SnOsBe (I4mm, #107) | TM | volume 14.2 Å3/atom
Ni3CoLa4Ca2 (Cm, #8), (001) biaxial strain, ε = +1% | PET-OMat-S (machine-learned potential) | volume 26.7 Å3/atom
scheelite-type yttrium vanadate (I4_1/a, #88), ε_[001] = -1%, uniaxial | PBEsol | volume 11.6 Å3/atom [lab value: unstrained YVO4 (I41/amd): volume = 13.28 Å³/atom (diffraction)]
Ti2ZrS3Se3 (P3m1), at 2 GPa | optB88-vdW | volume 21.3 Å3/atom